TiNbO₇P [Pc, no. 7] by HSEsol -> theoretical energy band gap 3.79 eV
MgTl₂Te₂ [Ibam, no. 72] by HSE06 with spin-orbit coupling -> theoretical energy band gap 1.46 eV
MgCd4O5 [I4/mmm], start: HSE06 by GW (G₀W₀@HSE06) -> theoretical energy band gap 1.71 eV
Cu3HfTa6O19 [P63/m] by DFT-r2SCAN -> theoretical energy band gap 0.00 eV
Ba₄Ge₃O₁₀ [C2/c, no. 15] by DFT-r2SCAN -> theoretical energy band gap 4.35 eV
In8AsP7 [F-43m] by HSE06 with spin-orbit coupling -> theoretical energy band gap 1.22 eV
Zn₄Cd₄S₇ [F4̄3m, no. 216] by QSGW -> theoretical energy band gap 2.64 eV
Hg₃CdIn₂O₁₀B₂ [Pbam, no. 55] by DFT-HSE06 -> theoretical energy band gap 1.92 eV
Zr3N [R-3c] by DFT-r2SCAN -> theoretical energy band gap 0.00 eV
BeZnF₄ [I4₁/amd, no. 141] by DFT-HSE06 -> theoretical energy band gap 8.24 eV
ZrLi₂O₃ [Cmcm, no. 63] by DFT-HSE06 -> theoretical energy band gap 4.57 eV; vs measured: ZrLi2O3 (C2/c): smallest direct gap 5.5 eV (powder, UV-vis diffuse reflectance)
MgBeF4 [I41/a] by DFT-r2SCAN -> theoretical energy band gap 8.77 eV
MgSnN2 [Pna21] by r2SCAN+rVV10 -> theoretical energy band gap 1.57 eV; vs measured: MgSnN2 (alloy, Fm-3m): band gap 2.3 eV
PbS [Cmcm, no. 63] by DFT-HSE06 -> theoretical energy band gap 1.61 eV; vs measured: PbS (Fm-3m): band gap 0.41 eV (direct)
PbMgGa₂O₈H₄ [Pm, no. 6] by HSE06+D3 -> theoretical energy band gap 3.34 eV
KRh5P3 [Cmcm] by DFT-r2SCAN -> theoretical energy band gap 0.00 eV
HgNa₆Te₃ [I4/mmm, no. 139] by DD-r2SCANH with spin-orbit coupling -> theoretical energy band gap 2.11 eV
NbTiAgO₅ [P2₁/m, no. 11] by DFT-HSE06 -> theoretical energy band gap 3.60 eV
rhombohedral As₂Te₃ by DFT-HSE06 -> theoretical energy band gap 0.41 eV; vs measured: As2Te3 (amorphous): optical gap 0.82 eV (298 K, Tauc extrapolation, quadratic law, optical absorption)
Al₇InSb₈ [Pmn2₁, no. 31] by HSE06 with spin-orbit coupling -> theoretical energy band gap 1.27 eV
Au₇MgK₄ [P3̄m1, no. 164] by DFT-r2SCAN -> theoretical energy band gap 0.00 eV
Sr23CuW7ReO48 [P1] by r2SCANh -> theoretical energy band gap 1.74 eV
Al₂GaAgS₅ [P2₁, no. 4] by DFT-HSE06 -> theoretical energy band gap 2.81 eV
zircon-type VScO₄ [I4₁/amd, no. 141] by DFT-HSE06 -> theoretical energy band gap 4.16 eV; vs measured: optical gap 3.49 eV (77 K, lowest band of the luminescence excitation spectrum)
w-AlN by DFT-HSE06 -> theoretical energy band gap 5.60 eV; vs measured: band gap 6.28 eV (hexagonal, 0 K)
Sr₅Si₂N₆ [C2/c, no. 15], start: r²SCAN by GW (G₀W₀@r2SCAN) -> theoretical energy band gap 2.77 eV
Nb₇HgS₁₆ [P2/c, no. 13] by DFT-HSE06 -> theoretical energy band gap 0.00 eV
Ag3Sc2V3O12 [Ia-3d] by DFT-HSE06 -> theoretical energy band gap 3.72 eV
SnSrF₄ [Pcca, no. 54] by r2SCAN+rVV10 -> theoretical energy band gap 3.95 eV
Hf₂ZnCaO₆ [R3̄, no. 148] by DFT-r2SCAN -> theoretical energy band gap 4.93 eV
Sr4GeSi3O8(OH)8 [P1] by DFT-HSE06 -> theoretical energy band gap 6.57 eV
BaMg3GeN4 [P-1] by DFT-HSE06 -> theoretical energy band gap 3.65 eV